First-principles data

crystal, space group, method, result, observed
As4OS4, C2/c, r²SCAN+rVV10, mean atomic volume 24.5 Å3/atom, -
Li2BaMg2Si2, "R-3m, rhombohedral", isotropic Eliashberg theory in PBEsol, isotropic Migdal–Eliashberg critical temperature 0.0 K, -
NaCl-type ZnSe, -, r²SCAN+rVV10, mean atomic volume 18.5 Å3/atom, ZnSe (F-43m): volume = 22.55 Å³/atom (diffraction)
Li4P, "P-6m2, hexagonal", DFT (r2SCAN), ΔE_f -0.51 eV per atom, -
NbSe, "P-6m2, hexagonal", r²SCAN+rVV10, ΔE_f -0.71 eV per atom, -
PdAsS, "Pmn21, orthorhombic", "r²SCAN, for the best-conducting or the mean polarisation", lowest plasmon energy ħω_p (highest-conductivity or averaged polarization) 19.77 eV, -
Y3Pa2Ir2, C2, DFT (r2SCAN), Fermi velocity v_F 1.19 10⁵ m/s, -
Na3NO4, Cm, DFT (r2SCAN), magnetic moment per atom 0.00 Bohr magnetons per atom, -
P2TeO7, P-1, rev-vdW-DF2, ΔE_f -1.84 eV per atom, P2TeO7 (phase not stated): formation enthalpy = -1925.9 kJ/mol (298 K)
Zr2COI2, "P2/c, monoclinic", hybrid DFT (HSE06), computed E_gap 2.12 eV, -
Ti4Nb2O13, "C2/c, monoclinic", r²SCAN with independent particles and HSE06's gap, high-frequency dielectric constant ε_∞ in the independent-particle approximation 5.67; Abbe no. 18.4; difference in optical absorption threshold between polarizations 0.20 eV; absorption coefficient at 589 nm 0.00 per μm, -
Cs2SnSb2, "Ibam, orthorhombic", r²SCAN+rVV10, lowest optical phonon frequency ω_opt(Γ) 37 cm⁻¹; highest Γ-point phonon frequency including LO–TO splitting 189 cm⁻¹, -
Y2GeBr2, R-3m, hybrid DFT (HSE06), computed E_gap 0.58 eV, -
AgReO4, I41/a, r²SCAN+rVV10, DOS effective mass of electrons m_de 1.91 m_0; electron effective mass in the lightest direction 1.05 m_0; electron effective mass in the heaviest direction 1.95 m_0; interband spacing to the next-higher band at the electron band edge 0.62 eV; DOS effective mass m_d* for holes 11.90 m_0; minimum eigenvalue of the hole effective-mass tensor 2.23 m_0, -
ZrCu2Hg, Fm-3m, PBEsol with the coupling to phonons, linear specific heat coefficient 4.73 mJ/(mol K²), -
Ti2TaAu, "Fm-3m, cubic", DFT (r2SCAN), density 11.80 g/cm^3; Fermi-level density of states 0.646 per eV per atom, -